## BaZr(BO3)2 (R-3c)
evGW0 from r²SCAN results
smallest direct gap from eigenvalue self-consistent GW0: 7.53 eV

## zinc-blende GeSi
evGW0 from r²SCAN results
smallest direct gap from eigenvalue self-consistent GW0: 2.68 eV

## LiTa3O8 (C2/c)
evGW0 from r²SCAN results
smallest direct gap from eigenvalue self-consistent GW0: 5.68 eV

## SbSiTe3 (R-3)
evGW0 from r²SCAN results
smallest direct gap from eigenvalue self-consistent GW0: 1.36 eV
expt.: band gap 0.6 eV (powder, optical absorption edge)

## behierite (tantalum borate)
evGW0 from r²SCAN results
smallest direct gap from eigenvalue self-consistent GW0: 5.92 eV